First-principles data

We ran PET-OMAD-S (machine-learned potential) on the MgSrBaAs2 (100) surface [Cmc2_1] (6.8 Å thick film) and found that its surface energy is 0.84 J/m2.
When In6Rh [P4/mmm] is calculated with HLE17, the density of states within about 0.4 eV of the Fermi level is 0.484 states/eV per atom.
We ran BLYP on the (100) surface of RuRhNi2 [I-4m2] (3.6 Å film) and found that its density of states within about 0.2 eV of the Fermi level is 1.803 states/eV per atom.
When the scheelite VSmO4 (001) surface (11.3 Å thick film) is calculated with DFT (PBEsol), the magnetic moment is 0.83 μB/atom.
We ran r2SCAN meta-GGA on ordered YCuGe0.5Sn0.5 [P3m1] and found that its density of states within about 0.2 eV of the Fermi level is 0.143 states/eV per atom.
We ran HISS on the ZnCuPt2Sc4 (11-20) surface [R-3m] (6.9 Å thick film) and found that its work function is 3.71 eV.
We ran PBEsol+DMFT on Zr2Ti3CrN6 [Amm2] and found that its largest lasting moment of a d shell in the paramagnet is 2.256 μB and its largest instantaneous moment of a d shell is 2.752 μB.
We ran r2SCAN meta-GGA on Mo substituting for V in VInF3 [Pm-3m] (1 in 6) (remark: doubtful: the k-mesh, or the interpolation on it, may be too coarse) and found that its net spin moment of the cell is 0.344 μB.
We ran MACE-MPA-0 (machine-learned potential) on In substituting for Al in Heusler TiCo2Al [Fm-3m] (1 in 8) and found that its substitution energy is 1.69 eV.
We ran PBEsol+U on the point defect Sn_Te in ZnTe (on 1 of 16 sublattice sites) (remark: doubtful) and found that its net spin moment of the cell is 0.001 μB and its largest spin moment on one atom is 0.000 μB.
We ran evGW0@r²SCAN on the point defect Bi_Sb in ordered ZnSiAs1.5Sb0.5 [C2] (on 1 of 4 sublattice sites) and found that its calculated widest gap near the Fermi level is 1.139 eV and its calculated gap between filled and empty levels is 1.139 eV.
When the point defect V_W^{×} (site 1 of 4) in W2TaN3 [P3m1] (48 atoms/cell) is calculated with OFR2, the density of states within about 0.4 eV of the Fermi level is 0.486 states/eV per atom.
We ran HSE06 hybrid DFT on the (001) surface of TaIrSi [Pnma] (7.3 Å film) and found that its work function is 4.72 eV.
We ran DFT (PBEsol) on HfZr2TiS4O4 [C2] and found that its hole mass (harmonic mean over directions) is 0.329 m_e.
When a neutral Al-on-Hf antisite in HfNi4Al3 [P4/mmm] (32-atom cell) is calculated with r2SCAN meta-GGA, the density of states within about 0.4 eV of the Fermi level is 0.483 states/eV per atom.
We ran DFT (PBEsol) on the IrScO4 (001) surface [P2_1/c] (10.5 Å thick film) and found that its work function is 5.53 eV.
We ran PET-OMat-S (machine-learned potential) on PdNi5Co8Fe2 [Cm] and found that its shear modulus (Hill average) is 88.32 GPa, its Young's modulus (Hill average) is 224.2 GPa, its highest zone-centre vibration of the computed cell is 301.7 cm⁻¹, its energy of mixing from FeCo4Pd3 and FeCo4Ni3 in the Pm structure is 4.618 meV/atom, its Poisson's ratio (Hill average) is 0.269 and its longitudinal speed of sound in a polycrystal is 5.553 km/s.
We ran r2SCAN meta-GGA on the point defect Ga_Pb in Sn2CdPbTe4 [P2/m] (on 1 of 4 sublattice sites) and found that its lattice constant a is 7.715 Å, its lattice constant b is 4.459 Å, its lattice constant c is 7.734 Å, its mean distance from the doped site to its 6 nearest neighbours is 3.076 Å and its change in volume per atom is -1.897 %.
We ran SG4 on the NiInSb (110) surface [F-43m] (10.9 Å thick film) (remark: doubtful: it includes the strain energy of another functional's geometry) and found that its surface energy is 0.81 J/m2.
When Se substituting for S in NbS [P-6m2] (5.56% Se) is calculated with DFT (PBEsol), the density of states within about 0.4 eV of the Fermi level is 0.582 states/eV per atom.
When a (10-11) film of Au4InGa2 (about 11 Å thick (on the ordered crystal's own axes), with Si for the outermost Ga) is calculated with HSE06 hybrid DFT, the calculated band gap is 0.00 eV.
When the NiPt2Fe2Mn (110) surface [P4/mmm] (7.6 Å thick film) is calculated with r2SCAN meta-GGA (remark: not the ground state; doubtful: it includes the strain energy of another functional's geometry), the surface energy is 1.98 J/m2.
We ran HSE06 hybrid DFT on ordered AgInS0.5TeSe0.5 [C2] and found that its bulk modulus is 43 GPa.
We ran r²SCAN+rVV10 on the point defect Co_Pt in NiPtBa6 [P-31c] (on 1 of 4 sublattice sites) and found that its substitution energy is 3.60 eV.
We ran MACE-MPA-0 (machine-learned potential) on a neutral S interstitial in Pb3SnSSe3 [Pmm2] (32-atom cell, from the pure elements) and found that its formation energy is 0.94 eV.
When the point defect V_Ta^{×} in Ta2Zr [Fd-3m] (24 atoms/cell) is calculated with N12, the density of states within about 0.4 eV of the Fermi level is 1.417 states/eV per atom.
We ran DD-r²SCANH on the point defect S_O (3-fold site) in β-AlAgO2 (on 1 of 16 sublattice sites) and found that its calculated widest gap near the Fermi level is 2.984 eV and its calculated gap between filled and empty levels is 2.984 eV. In experiments on undoped AlAgO2 (Pna21), the band gap is 2.95 eV (powder).
When the point defect In_Ag in orthorhombic AgCNS (on 1 of 8 sublattice sites) is calculated with r2SCAN meta-GGA, the mean distance from the doped site to its nearest neighbour is 2.544 Å and the change in volume per atom is -0.710 %.
When Sn substituting for Ga in Sc3GaO [P63/mmc] (1 in 6) is calculated with DFT (PBEsol), the substitution energy is -0.41 eV.
When the point defect Cd_Zn (site 2 of 4) in Zn2HgSeTe2 [P3m1] (on 1 of 12 sublattice sites) is calculated with r2SCAN meta-GGA, the lattice constant a is 4.348 Å, the lattice constant c is 21.33 Å, the mean distance from the doped site to its 4 nearest neighbours is 2.801 Å and the change in volume per atom is 1.263 %.
When the point defect Ga_Te in gamma-TeO2 (on 1 of 8 sublattice sites) is calculated with r2SCAN meta-GGA, the mean distance from the doped site to its 4 nearest neighbours is 1.855 Å and the change in volume per atom is -0.927 %.
When the HfScMg (100) surface [P4/nmm] (6.3 Å thick film) is calculated with r2SCAN meta-GGA (remark: doubtful), the density of states within about 0.2 eV of the Fermi level is 1.235 states/eV per atom.